First-principles data

| compound | symmetry | system | functional | remark | result | experiment |
|---|---|---|---|---|---|---|
| LaFeNi4 | P6_222, No. 180 | - | r²SCAN | - | highest magnetic moment on any atom 2.96 μ_B; magnetization 0.57 T; Fermi-level spin polarization magnitude 54 %; lowest energy among non-FM spin configurations, referenced to FM 22.7 meV per magnetic atom | LaFeNi4 (alloy, P6/mmm): ordered moment = 2.11 μB (for Fe, 20 K, neutron powder diffraction) |
| Zn3SiSb2Te2 | P-4m2, No. 115 | - | r²SCAN+rVV10 | - | calculated E_gap 0.41 eV | - |
| monoclinic NiCo2Se4 | C2/m, No. 12 | - | r²SCAN | - | highest magnetic moment on any atom 0.93 μ_B; magnetization 0.00 T; Fermi-level spin polarization magnitude 0.0 %; lowest energy among non-FM spin configurations, referenced to FM -41 meV per magnetic atom | - |
| Sr2TaMoO6 | P21/c | - | r²SCAN+U | - | crystal density 6.93 g/cm3; E_compound − E_competing phases -59 meV/atom | - |
| Re3IrN | P63mc | - | r²SCAN | - | B_0 401 GPa | - |
| CsLiMn2As2 | P4mm, No. 99 | transition: Néel | r²SCAN+rVV10 fit to orders | - | Curie-Weiss temperature from energy mapping -2058 K | - |
| TlNi3O6 | C2/m, No. 12 | - | r²SCAN+U | the magnetic order is undecided | highest magnetic moment on any atom 1.01 μ_B; magnetization 0.30 T; lowest energy among non-FM spin configurations, referenced to FM 0.0 meV per magnetic atom | - |
| Y2RhIn8 | P4/mmm, No. 123 | - | r²SCAN | - | magnetic moment per atom 0.00 μ_B/atom | - |
| HfOSe | P4/nmm, No. 129 | - | r²SCAN | - | volume per atom 17.5 Å³/atom | - |
| NiMnAc2O6 | Fm-3m, No. 225 | - | r²SCAN+U | - | calculated smallest direct band-gap energy E_g,dir 2.36 eV | - |
| Y5Fe2O12 | C2, No. 5 | - | r²SCAN+U | - | calculated E_gap 0.68 eV | - |
| TaAu2 | Immm, No. 71 | - | r²SCAN | - | crystal density 18.57 g/cm3; cohesive energy (E_coh) 4.99 eV per atom; total density of states (TDOS) at E_F 0.33 per eV per atom | - |
| Ca2Al2(B2O5)(BO3)2 | P-1, No. 2 | start: r²SCAN | G0W0@r²SCAN | - | minimum direct band gap E_g (G0W0 on r2SCAN) 8.88 eV; smallest vertical gap minus band gap by single-shot GW on r2SCAN orbitals 0.19 eV | - |
| Cs10Cu9Br6Cl14 | Imm2, No. 44 | - | r²SCAN | - | crystal density 3.89 g/cm3; E_compound − E_competing phases 19 meV/atom; cohesive energy (E_coh) 3.15 eV per atom; total density of states (TDOS) at E_F 0.30 per eV per atom | - |
| Re2Rh2IrAl4 | I4/mmm | no spin | r²SCAN | - | volume per atom 13.6 Å³/atom | - |
| Sc2Pt3Ge2 | Pbam, No. 55 | - | r²SCAN | - | crystal density 11.60 g/cm3; E_compound − E_competing phases -2 meV/atom; cohesive energy (E_coh) 5.79 eV per atom; total density of states (TDOS) at E_F 0.23 per eV per atom | - |
| NbCuSi2 | P4/nmm, No. 129 | - | r²SCAN | - | volume per atom 14.0 Å³/atom | - |
| half-Heusler MnPdSb | - | - | GGA-PBE | - | highest magnetic moment on any atom 3.93 μ_B; magnetization 0.79 T; Fermi-level spin polarization magnitude 47 %; lowest energy among non-FM spin configurations, referenced to FM 122 meV per magnetic atom | ordered moment = 3.95 μB (for Mn, XMCD sum rules), saturation moment per atom = 1.32 μB (C1b) |
| CsCl2F | P4/mmm | - | r²SCAN+rVV10 | - | crystal density 3.14 g/cm3; E_compound − E_competing phases 12 meV/atom; cohesive energy (E_coh) 2.69 eV per atom | - |
| BiScTe3 | R3m | - | rev-vdW-DF2 | - | crystal density 6.62 g/cm3; E_compound − E_competing phases 19 meV/atom | - |
| NdRuSi | P4/nmm, No. 129 | - | r²SCAN | - | shear elastic modulus 50 GPa; tensile modulus 125 GPa | - |
| CuAu-ordered InAlAs2 | - | - | HSE06 | - | calculated smallest direct band-gap energy E_g,dir 1.46 eV; crystal density 4.75 g/cm3; E_compound − E_competing phases 14 meV/atom | - |
| CsAgWO4 | I-4, No. 82 | - | GGA-PBEsol | - | crystal density 5.33 g/cm3 | - |
| pyrite-type magnesium ditelluride | Pa-3, No. 205 | gap: HSE06, wavelength: 500, thickness: 500 | an independent-particle absorption spectrum (r²SCAN, shifted to HSE06's gap) | - | calculated energy of the absorption threshold above the fundamental gap 0.48 eV; index of refraction at 500 nm 4.15; birefringence Δn at 500 nm 0.000 | - |